Computed values

ThOSe (#129) by r2SCANh -> atomic volume 19.1 Å³/atom; vs experimental value: volume 19.10 Å³/atom (diffraction)
WCl6 (R-3) by revPBE (remark: it relaxed far from the starting structure) -> atomic volume 55.7 Å³/atom; vs experimental value: volume 25.50 Å³/atom (diffraction)
CsYHgSe₃ (#63) by PBEsol -> atomic volume 30.4 Å³/atom; vs experimental value: volume 30.65 Å³/atom (153 K, diffraction)
NdAlGe (#109) by optB88-vdW -> atomic volume 22.4 Å³/atom
Pd by PBEsol, at 300 K with vibrations, on the crystal relaxed again in that -> atomic volume 14.7 Å³/atom; vs experimental value: volume 14.71 Å³/atom (diffraction)
spinel MnV₂O₄ by B3LYP -> atomic volume 11.3 Å³/atom; vs experimental value: volume 11.04 Å³/atom (diffraction)
rock-salt LaN by PBE0 -> atomic volume 18.5 Å³/atom; vs experimental value: volume 18.30 Å³/atom (diffraction)
rhombohedral CsGeCl₃ (#160) by r2SCAN+D3 -> atomic volume 31.3 Å³/atom